Computed values

| formula | space group | system | measured | functional | remark | average volume per atom [Å³ per atom] |
|---|---|---|---|---|---|---|
| Ti3AlC | Pm-3m | - | - | PBE | - | 14.6 |
| hcp Zr | - | +3% biaxial strain in the (10-10) plane | unstrained Zr (P63/mmc): volume 23.28 Å³/atom (diffraction) | PBE | - | 24.0 |
| Dy₄Co₁₃C₄ | Cmmm | - | - | PBE | - | 12.8 |
| Hg3S2Te | C2 | +1.2% biaxial strain in the (100) plane | - | PBE+D3 | - | 27.1 |
| MgTiCo₆C₂ | P4/mmm | - | - | MACE-MPA-0 (machine-learned potential) | - | 10.6 |
| CdTeO4 | F-43m | at 1.5 GPa | - | LDA | - | 29.7 |
| HfTi₇Si₈ | Fmmm | +3% biaxial strain in the (100) plane | - | r2SCAN | - | 15.3 |
| wurtzite CdTe | - | - | CdTe (F-43m): volume 34.01 Å³/atom (diffraction) | LDA | - | 33.6 |
| CaSbI | Fmmm | - | - | PET-OMat-S (machine-learned potential) | - | 33.7 |
| ZrVC₂ | R3̄m | -1.2% uniaxial strain along [11-20] | - | PET-OMAD-S (machine-learned potential) | - | 10.5 |
| TiNbVN₃ | Imm2 | - | - | r2SCAN+rVV10 | doubtful | 9.8 |
| InN | F4̄3m | - | InN (P63mc): volume 15.39 Å³/atom (diffraction) | PBE+D3(BJ) | - | 16.0 |